{"compound": "rutile SnO2", "space_group": "P42/mnm", "system": "N substituting for O, under +3% of biaxial strain in the (001) plane, 12.5% N", "method": "DFT-LDA", "a-axis lattice constant [Å]": 4.872, "unit cell dimension c [Å]": 3.160, "avg. dopant–NN distance (3 neighbors) [Å]": 2.109, "ΔV_atom/V_atom [%]": 0.930}
{"compound": "monoclinic ordered GaAs0.8Sb0.2", "space_group": "#8", "method": "GGA-PBE", "remark": "doubtful: it includes the strain energy of another functional's geometry", "formation enthalpy [eV atom⁻¹]": -0.29}
{"compound": "monoclinic ordered Hf0.25Ti0.75O2", "space_group": "#10", "system": "substitutional Cl on the O site (site 3 of 4), doped with 12.5% chlorine", "method": "revPBE", "net spin magnetisation per cell [μ_B]": 0.999, "largest atomic spin magnetic moment [μ_B]": 0.337}
{"compound": "orthorhombic CaGa (100)", "space_group": "#63", "system": "film thickness 7.9 Å", "method": "PW91", "workfunction [eV]": 3.01}
{"compound": "tetragonal CaHBr (calcium hydride bromide)", "space_group": "#129", "system": "freestanding sheet, 2-layer stack", "method": "HSE06@PBE", "calculated minimum direct band gap [eV]": 5.529}
{"compound": "SnGe2SeTe2", "space_group": "P3m1", "system": "(11-20) surface, 4.2 Å film", "method": "GGA-PBE", "γ_surf [J m⁻²]": 0.17}
{"compound": "tetragonal In3P2Sb", "space_group": "#119", "method": "HSE06+D3(BJ)", "calculated bandgap energy [eV]": 0.77}
{"compound": "rhombohedral Zn3S2Te", "space_group": "#146", "method": "SevenNet-0 (machine-learned potential)", "c44 [GPa]": 16.49, "max. Γ phonon freq. (computed cell) [1/cm]": 250.8}
{"compound": "chalcopyrite silver gallium diselenide", "space_group": "#122", "system": "substitutional As on the Se site, 1/16 substitution", "method": "GGA-PBE", "net spin magnetisation per cell [μ_B]": 0.926, "largest atomic spin magnetic moment [μ_B]": 0.151}
{"compound": "corundum-type gallia (0001)", "system": "film thickness 4.5 Å", "method": "rSCAN", "calculated bandgap energy [eV]": 3.01, "measured": "bulk Ga2O3 (α, corundum, R-3c): band gap 5.1 eV"}
{"compound": "Nb2CS2", "system": "sheet", "method": "DFT-LDA", "remark": "doubtful", "near-Fermi-level density of states (DOS, window half-width ≈ 0.4 eV) [states/eV per atom]": 0.268}
{"compound": "rhombohedral BiRuO3", "space_group": "#161", "method": "revTPSS", "remark": "doubtful", "near-Fermi-level density of states (DOS, window half-width ≈ 0.4 eV) [states/eV per atom]": 0.612}
{"compound": "TiP-type HfP", "space_group": "P63/mmc", "system": "(11-20) surface, 5.4 Å film", "method": "GGA-PBEsol", "γ_surf [J m⁻²]": 1.99}
{"compound": "zinc-blende ZnS (110)", "space_group": "#216", "system": "film thickness 3.8 Å", "method": "PBE+D3(BJ)", "E_vac − E_CBM [eV]": 2.96, "measured": "electron affinity 3.8 eV ((110) face, photoemission ionisation energy minus band gap)"}
{"compound": "monoclinic HfO2", "space_group": "P21/c", "system": "(001) surface, 10.3 Å film", "method": "GGA-PBEsol", "mean NN distance [Å]": 2.012, "slab thickness between the outermost nuclei [Å]": 9.927, "separation of the closest pair of atoms [Å]": 1.952}
{"compound": "cubic TiSi (titanium monosilicide)", "space_group": "#225", "system": "(110) face, film thickness 10.7 Å", "method": "GGA-PBEsol", "mean NN distance [Å]": 2.492, "slab thickness between the outermost nuclei [Å]": 9.350, "separation of the closest pair of atoms [Å]": 2.434}